Simulation summary

* Ca<sub>7</sub>F<sub>48</sub>FeNb<sub>8</sub> (P-1): Slack's formula on r2SCAN's elastic constants Slack-model lattice thermal conductivity κ<sub>L</sub> at 300 K 1.7 W/m-K
* MgO<sub>4</sub>Os (Cmmm): Slack's formula on r2SCAN's elastic constants Slack-model lattice thermal conductivity κ<sub>L</sub> at 300 K 15.8 W/m-K
* Br<sub>24</sub>Cl<sub>12</sub>Cs<sub>12</sub>Pb<sub>11</sub>Zn (P1): Slack's formula on r2SCAN's elastic constants Slack-model lattice thermal conductivity κ<sub>L</sub> at 300 K 0.1 W/m-K
* antifluorite GeMg<sub>2</sub>: Slack's formula on r2SCAN's elastic constants Slack-model lattice thermal conductivity κ<sub>L</sub> at 300 K 48.4 W/m-K; vs measured: thermal conductivity = 9.3 W/(m K) (300 K)
* AlGeO3 (P-31m): Slack's formula on r2SCAN's elastic constants Slack-model lattice thermal conductivity κ<sub>L</sub> at 300 K 12.8 W/m-K
* stannite Cu<sub>2</sub>HgSiTe<sub>4</sub> (I-42m): Slack's formula on r2SCAN+rVV10's elastic constants Slack-model lattice thermal conductivity κ<sub>L</sub> at 300 K 2.1 W/m-K